Calculated properties

r²SCAN run on cubic RuSe₂ (remark: without LO-TO splitting) finished: top zone-centre optical mode = 276 cm-1
PET-OMat-S (machine-learned potential) run on NbMo2CN2 (P-6m2) (remark: without LO-TO splitting) finished: top zone-centre optical mode = 605 cm-1
PBEsol run on PtAs2O6 (P-31m) (remark: without LO-TO splitting) finished: top zone-centre optical mode = 569 cm-1
GFN1-xTB (tight binding) run on ordered In₀.₅Al₀.₅P₀.₅As₀.₅ (R3m) (remark: without LO-TO splitting) finished: top zone-centre optical mode = 386 cm-1
PBEsol run on chalcopyrite CuGaSe₂, +0.5% uniaxial strain along [110] (remark: without LO-TO splitting) finished: top zone-centre optical mode = 243 cm-1 [experimental value: unstrained CuGaSe2 (chalcopyrite, I-42d): highest zone-centre phonon 273 cm⁻¹ (single crystal, E mode, Raman)]
SevenNet-0 (machine-learned potential) run on ordered In₀.₅Ga₀.₅S₀.₅Se₀.₅, sheet, +0.75% biaxial strain in its plane (remark: without LO-TO splitting) finished: top zone-centre optical mode = 262 cm-1
PET-OMat-S (machine-learned potential) run on WP (P-6m2), +1.5% biaxial strain in the (0001) plane (remark: without LO-TO splitting) finished: top zone-centre optical mode = 383 cm-1
PBEsol run on calcite CaCO3 (R-3c), at 6 GPa (remark: without LO-TO splitting) finished: top zone-centre optical mode = 1466 cm-1 [experimental value: CaCO3 (calcite, R-3c): highest zone-centre phonon 1440 cm⁻¹ (powder, film, micro-Raman)]
PET-MAD-S 1.6 (machine-learned potential) run on SiGe (Amm2), +2.4% biaxial strain in the (100) plane, other dimensions held (remark: without LO-TO splitting) finished: top zone-centre optical mode = 435 cm-1 [experimental value: Si0.5Ge0.5 (diamond-type random alloy, Fd-3m): highest zone-centre phonon 490 cm⁻¹ (film, 300 K, Raman scattering)]
rigid-ion Morse (force field) run on Mg4MnO5 (I4/mmm) (remark: without LO-TO splitting) finished: top zone-centre optical mode = 683 cm-1
PBE run on NiO, sheet, +1% biaxial strain in its plane (remark: without LO-TO splitting) finished: top zone-centre optical mode = 410 cm-1
LDA run on ScCdInO4 (R3m) (remark: without LO-TO splitting) finished: top zone-centre optical mode = 596 cm-1